Computed values

Within r2SCAN+rVV10, the (103) face of GaZnAgTe$_{3}$ in P$\bar{4}$, tetragonal (remark: may be polar) is found to have a surface energy of 0.45 J/m2.
V$_{3}$Mg$_{2}$O$_{8}$ in P6$_{3}$mc, hexagonal was studied in r2SCAN+U with independent particles and r2SCAN+U's gap, where absorption reaches 1 per μm, where its photon energy at which absorption reaches 1 per μm equals 0.94 eV.
Within Boltzmann equation in r2SCAN+rVV10, Pd$_{3}$K$_{2}$Se$_{4}$ in Fddd, orthorhombic is found to have a share of the lattice thermal conductivity that is tunnelling between modes at 300 K by the Boltzmann equation in r2SCAN of 11.44 %, a ratio of the best direction's lattice thermal conductivity to the worst's at 300 K by the Boltzmann equation in r2SCAN of 3.40, a lattice thermal conductivity in its worst direction at 300 K by the Boltzmann equation in r2SCAN of 0.44 W/(m K), a mean width of the phonons, as a share of their frequency, at 300 K by the Boltzmann equation in r2SCAN of 2.51 % and a mean lattice thermal conductivity at 300 K by the Boltzmann equation in r2SCAN of 1.14 W/(m K).
The (112) face of scheelite-type lithium gadolinium molybdate in I$\bar{4}$, tetragonal was studied in r2SCAN+U, where its surface energy equals 0.57 J/m2.
La3Ga5SnO14 in P3 was studied in r²SCAN, where its volume equals 13.3 Å³/atom. Experiment gives La3Ga5SnO14 (P321) a volume of 13.19 Å³/atom (diffraction).
Within Boltzmann equation in PET-MAD, on a structure that the potential relaxed and DFT didn't, BeZnTe$_{2}$ in I$\bar{4}$2d, tetragonal (temperature: 300) is found to have a mean lattice thermal conductivity at 300 K by the Boltzmann equation in a learned potential of 17.34 W/(m K), a lattice thermal conductivity in its best direction at 300 K by the Boltzmann equation in a learned potential of 17.95 W/(m K), a lattice thermal conductivity in its worst direction at 300 K by the Boltzmann equation in a learned potential of 16.13 W/(m K), a ratio of the best direction's lattice thermal conductivity to the worst's at 300 K by the Boltzmann equation in a learned potential of 1.11, a mean lattice thermal conductivity with one isotope of each element at 300 K by the Boltzmann equation in a learned potential of 18.27 W/(m K) and a mean width of the phonons, as a share of their frequency, at 300 K by the Boltzmann equation in a learned potential of 0.57 %.
Pd$_{3}$P in Pnma, orthorhombic was studied in r²SCAN, where its shear modulus equals 36 GPa and its Young's modulus equals 100 GPa.
AgCu2AsTe4 in I-4 (temperature: 300) was studied in r2SCAN+rVV10, where its share of the heat-carrying phonons' scattering that is by four-phonon collisions at 300 K by the Boltzmann equation in r2SCAN equals 19.0 % and its free path beyond which half of the heat is carried at 300 K by the Boltzmann equation in r2SCAN equals 41.5 nm.
CdTl$_{2}$GeTe$_{4}$ in I$\bar{4}$2m, tetragonal was studied in Boltzmann equation in r2SCAN+rVV10, where its share of the lattice thermal conductivity that is tunnelling between modes at 300 K by the Boltzmann equation in r2SCAN equals 21.86 %, its ratio of the best direction's lattice thermal conductivity to the worst's at 300 K by the Boltzmann equation in r2SCAN equals 2.33, its lattice thermal conductivity in its worst direction at 300 K by the Boltzmann equation in r2SCAN equals 0.25 W/(m K), its mean width of the phonons, as a share of their frequency, at 300 K by the Boltzmann equation in r2SCAN equals 6.37 %, its mean lattice thermal conductivity at 300 K by the Boltzmann equation in r2SCAN equals 0.35 W/(m K) and its mean lattice thermal conductivity in r2SCAN with dispersion forces at 300 K in grains of 20 nm equals 0.277 W/(m K).
Within the Bethe-Salpeter equation (on r2SCAN's bands, from G0W0's gap), ordered Sn$_{0.25}$Si$_{0.75}$O$_{2}$ in P3$_{2}$21, trigonal (gap: G0W0) is found to have a calculated photon energy of the first bright exciton (counted from G0W0's gap) of 5.91 eV.
Within r2SCAN+rVV10, the (221) surface of ZnSnAsP in Cc is found to have a surface energy of 0.92 J/m2.
Fe$_{2}$W Laves phase was studied in r²SCAN, where its volume equals 12.9 Å³/atom.
SnCr$_{2}$TeO$_{8}$ in Cmmm, orthorhombic was studied in Boltzmann equation in r2SCAN+U (remark: without scattering by spins), where its ratio of the best direction's lattice thermal conductivity to the worst's at 300 K by the Boltzmann equation in r2SCAN+U equals 1.85, its lattice thermal conductivity in its worst direction at 300 K by the Boltzmann equation in r2SCAN+U equals 25.68 W/(m K) and its mean lattice thermal conductivity in r2SCAN+U at 300 K equals 35.5 W/(m K).
YVO$_{8}$Se$_{2}$ in Aem2, orthorhombic was studied in r2SCAN, static, by perturbation theory, where its largest static d for like polarisations equals 23.20 pm/V and its powder-averaged static d equals 14.33 pm/V.
Within optB86b-vdW, NaBiPd2F8 in I422 is found to have a density of 5.92 g/cm³ and an energy above competing phases of 5 meV/atom.
The (011) face of TeSe in P1, triclinic was studied in r2SCAN+rVV10, where its surface energy equals 0.27 J/m2.
BaV$_{2}$O$_{6}$ (barium metavanadate) in C222, orthorhombic was studied in DD-RSH-CAM with spin-orbit coupling, where its calculated excess of the least direct gap over the band gap by DD-RSH-CAM equals 0.06 eV.
Within r²SCAN, ZnZr$_{3}$N in Cmcm, orthorhombic is found to have a phonon-limited resistivity at 300 K along the best direction in r2SCAN of 29.35 μΩ cm.
Within G0W0 from r2SCAN, without spin-orbit coupling, rock-salt magnesium oxide (wavelength: 355, thickness: 2000, diameter: 80, bias: 5, gap: G0W0, bands: semilocal) is found to have a calculated band gap in the photodiode of 8.12 eV.
Within r²SCAN, the (103) face of Ni$_{4}$Tb$_{3}$Si$_{4}$ in Immm, orthorhombic (NSP calculation) is found to have a work function of 3.45 eV.
The (110) face of PtPdB in Fdd2, orthorhombic was studied in r²SCAN, where its work function equals 4.86 eV.
AgCuZnGeTe4 in I-4 was studied in HSE06, where its highest vibration at Γ, without the longitudinal shift, in HSE06 equals 231 cm⁻¹, its strength of the strongest infrared line in HSE06 equals 233 km/mol per formula unit, its strength per volume of all the infrared lines in HSE06 equals 3.56 km/mol per Å³ and its share of the strongest infrared line in the strength of all, in HSE06 equals 28 %.
Within r²SCAN, Sm3Ga2Sn3 in Cmcm (remark: 4f moments left out) is found to have a magnetic moment of 0.00 μB/atom.
Cu$_{2}$CaO$_{4}$ in I4$_{1}$/a, tetragonal was studied in phonons at Γ and the response to a field (r2SCAN+U), where its static permittivity, as AMSET was given it equals 11.4 and its polar phonon's effective energy equals 49 meV.